Simulation summary

Calculations on InGaAl2O6 (Cm) with PBEsol yield a volume per atom of 11.0 Å³/atom. With PBEsol, we obtain for CaAl2Si2-type BaCd2As2 (P-3m1) a volume per atom of 26.6 Å³/atom. Calculations on Sn5Si3 (P-43m) with PET-OMAD-S (machine-learned potential) yield a volume per atom of 28.8 Å³/atom. Calculations on SrPbHfTiO6 (I-4) with PBE yield a volume per atom of 13.2 Å³/atom. Calculations on GeBi2Te4 (R-3m) with LDA yield a volume per atom of 31.0 Å³/atom. As measured, GeBi2Te4 (R-3m) has a volume of 29.61 Å³/atom (diffraction). With PBEsol, we obtain for ZnCd3S3Se (Cm) a volume per atom of 24.1 Å³/atom. Calculations on Ti2ZnSi (Pmmm) with PBEsol yield a volume per atom of 14.4 Å³/atom. Calculations on Ca2PbSnO6 (C2/m) with PBE yield a volume per atom of 13.8 Å³/atom. Calculations on rocksalt CaSe with SevenNet-0 (machine-learned potential) yield a volume per atom of 26.5 Å³/atom. Calculations on Ta2N (P-31m) with PBE yield a volume per atom of 13.5 Å³/atom. With PET-OMat-S (machine-learned potential), we obtain for Nb4C3N (Pm-3m) a volume per atom of 11.3 Å³/atom. With EAM (force field), we obtain for TaW3 (Fm-3m) a volume per atom of 16.3 Å³/atom.